Computed values

[WC] CuInSe₂ (copper indium diselenide) [P-4m2, no. 115], biaxially strained by -1% in the (001) plane (remark: without LO-TO splitting): highest zone-center phonon frequency = 212 cm⁻¹ [measured: unstrained CuInSe2 (I-42d): highest zone-centre phonon = 212 cm⁻¹ (unpolarised far-infrared reflectivity)]
[rev-vdW-DF2] LaIn3 [Pm-3m] (remark: doubtful: the k-mesh, or the interpolation on it, may be too coarse): density of states within about 0.2 eV of the Fermi level = 0.523 states/eV per atom, mean Fermi velocity = 5.993 10⁵ m/s
[LAK] MgCuPCl [Pmm2, no. 25], -1.5% [100] uniaxial strain: density of states within about 0.2 eV of the Fermi level = 0.203 states/eV per atom, mean Fermi velocity = 5.064 10⁵ m/s
[revTPSS] MoPC [Pmm2]: density of states within about 0.2 eV of the Fermi level = 0.487 states/eV per atom
[DFT (PBEsol)] Ba2LaTaO6 [R-3]: formation energy = -3.2 eV per atom
[GW (G0W0@PBE)] rock-salt MgS [Fm-3m], +2.25% biaxial strain in the (111) plane: calculated band gap = 4.0 eV
[PET-MAD-S 1.6 (machine-learned potential)] CSi₅ [I-4m2, no. 119] (remark: without LO-TO splitting): highest zone-center phonon frequency = 622 cm⁻¹
[DFT (PBEsol)] Hf₂Se₃Te, isolated sheet, biaxial in-plane strain ε = +0.8% (remark: doubtful): density of states within about 0.2 eV of the Fermi level = 0.099 states/eV per atom
[hybrid DFT (HSE06)] HfSnO₄ [Cmmm, no. 65]: calculated smallest direct gap = 4.090 eV
[MACE-MPA-0 (machine-learned potential)] YScO₃ (yttrium scandate) [R-3, no. 148]: shear modulus (Hill average) = 69.41 GPa, Young's modulus (Hill average) = 180.4 GPa, elastic constant C11 = 266.6 GPa, elastic constant C12 = 128.9 GPa, elastic constant C13 = 90.89 GPa, elastic constant C33 = 213.7 GPa
[DFT (r2SCAN)] Co (cobalt) [Fm-3m, no. 225]: net magnetic moment = 1.9 μB per atom [measured: saturation moment per atom = 1.75 μB (fcc, 0 K)]
[DFT (PBE)] Fe₆PtGe [P4/mmm, no. 123], -0.8% [001] uniaxial strain: volume = 12 Å³ per atom
[DFT (r2SCAN)] Ba₃BPO₃ [P6₃/mmc, no. 194], biaxially strained by +2% in the (0001) plane: energy relative to the unstrained cell = 6.999 meV/atom, mean in-plane stress, positive in tension = 2.437 GPa
[PET-OMAD-S (machine-learned potential)] AgCu₁₁Al₄ [P-4m2, no. 115], +1.5% biaxial (001) strain at constant perpendicular cell length: energy relative to the unstrained cell = 4.371 meV/atom, mean in-plane stress, positive in tension = 3.621 GPa
[PET-OMat-S (machine-learned potential)] Cu2O [Pn-3m]: volume = 13 Å³ per atom [measured: volume = 12.96 Å³/atom (diffraction)]
[GW (G0W0@PBEsol)] AlInGa₂S₆ [R3, no. 146], +3% [11-20] uniaxial strain: calculated band gap = 1.8 eV